Simulation summary

YAlO3 (space group R-3c), (11-20) surface, 5.3 Å film / HSE06@PBE / electron affinity: 1.99 eV
orthorhombic dinickel germanide, (0 0 1) slab, film 3.6 angstroms in thickness / PET-OMat-S (machine-learned potential) / surface energy: 1.52 J/m²
In2TeSe (space group R3m), sheet, 2 layers / HSE06@PBE / computed band gap: 1.29 eV
GeMgSSe (space group R3m) / MS2 / computed widest gap near the Fermi level: 1.158 eV / computed gap between filled and empty levels: 1.158 eV
cubic perovskite RbMgF3 (space group Pm-3m), neutral Mg vacancy, 35-atom cell / GGA-PBE / computed widest gap near the Fermi level: 7.231 eV / computed gap between filled and empty levels: 0.000 eV
CoNiSi4 (space group Pmmn), neutral Co(Ni), 24-atom supercell, elemental reference states / PET-OMat-S (machine-learned potential) / formation energy: -0.22 eV
CdHgS4Zn2 (space group P3m1), (11-20) slab, film 3.9 angstroms in thickness / HSE06@PBE / ionization potential: 6.86 eV
CGe3Si4 (space group P-43m), Pb(Ge), site fraction 1/12 / LAK / density of states within about 0.4 eV of the Fermi level: 0.059 states/eV per atom
PtS6Sn2 (space group P-3m1), Cl(S) (site 1 of 3), site fraction 1/24 / LDA / computed widest gap near the Fermi level: 0.538 eV / computed gap between filled and empty levels: 0.000 eV
AuCoGeSi (space group Pmn21), (1 0 0) slab, film 3.6 angstroms in thickness / GGA-PBEsol / work function: 4.65 eV
Be5O6Zn (space group P31m) / MACE-MPA-0 (machine-learned potential) / volume: 7.8 Å³ per atom
Mg (space group Fm-3m), neutral N interstitial, 27-atom cell, from the pure elements / GGA-PBEsol / formation energy: -1.32 eV
LiSSbSe (space group Pm) / GGA-PBE / mean distance from S to its nearest neighbour: 2.460 Å / mean distance from Se to its nearest neighbour: 2.620 Å
NaCl-type rubidium bromide, (1 1 0) slab, film 7.4 angstroms in thickness / PBE0@PBE / electron affinity: 1.20 eV
A-type Y2O3 (space group P-3m1), (0001) surface, 17.7 Å film / HSE06@PBE / ionization potential: 7.51 eV
tetragonal bismuth oxide iodide (space group P4/nmm), ultrathin sheet, 1 layer thick / LAK / electron affinity: 4.46 eV
TiSi (titanium monosilicide) (space group Cmmm), (1 0 0) slab, film 5.4 angstroms in thickness / GGA-PBEsol / surface energy: 1.82 J/m²
Mg3SSe2 (space group Cmc21) / r²SCAN (remark: doubtful: it includes the strain energy of another functional's geometry) / formation energy: -1.53 eV per atom
HfSSe (space group P3m1), neutral V(Hf), referenced to the elemental phases, 27 atoms per supercell, biaxial ε∥ = +1.5% in (0001) / PBE+D3(BJ) / formation energy: 7.10 eV
Al2AsSb (space group P3m1), (11-20) slab, film 6.3 angstroms in thickness / GLLB-SC / computed band gap: 1.56 eV
Fe2CoNi (space group Cm), (010) surface, 3.8 Å film / SevenNet-0 (machine-learned potential) / surface energy: 2.45 J/m²
CoTi (space group Pm-3m), (1 1 0) slab, film 4.2 angstroms in thickness / RPBE (remark: doubtful: it includes the strain energy of another functional's geometry) / surface energy: 1.77 J/m²
C4Hf2MoSi (space group P3m1), B(C) (next to 1 Hf and 3 Mo), site fraction 1/16 / GGA-PBEsol / density of states within about 0.4 eV of the Fermi level: 0.281 states/eV per atom
S5Se2Sn4Te (space group Pm) / HSE / computed band gap: 0.00 eV
C2NNbZr2 (space group P-3m1), (10-10) slab, film 8.4 angstroms in thickness / GGA-PBEsol / work function: 3.71 eV
2H-WTe2 (space group P63/mmc), sheet, 1 layer / rev-vdW-DF2 / hole mass (harmonic mean over directions): 0.417 m_e
MoH (space group P42/mmc), F substituting for H, 6.25% F / GGA-PBE / lattice constant a: 2.989 Å / lattice constant c: 4.387 Å / mean distance from the doped site to its 4 nearest neighbours: 2.178 Å / change in volume per atom: 3.127 %
LiSbTe2 (space group P-421m), (1 0 0) slab, film 7.3 angstroms in thickness / GGA-PBEsol / computed band gap: 0.82 eV
P2Te4Ti3Zr, ultrathin sheet / LDA (remark: doubtful: it includes the strain energy of another functional's geometry) / energy of mixing from Ti2Te2P and Zr2Te2P as such sheets: 14.47 meV/atom
monteponite (cadmium oxide), (1 1 0) slab, film 10.1 angstroms in thickness / LAK / computed band gap: 0.00 eV [measured: bulk CdO (Fm-3m): band gap 0.84 eV (100 K, thermoreflectance)]
Fe3Ge2Mo2W (space group Pmm2) / GGA-PBE / density: 10.27 g/cm³ / mean distance to the nearest neighbour: 2.617 Å / lattice constant a: 3.386 Å / lattice constant b: 4.064 Å / lattice constant c: 8.090 Å / mean distance from Mo to its 12 nearest neighbours: 2.726 Å
thortveitite-type indium disilicate / LDA / volume: 11.8 Å³ per atom [measured: volume 11.89 Å³/atom (300 K, diffraction)]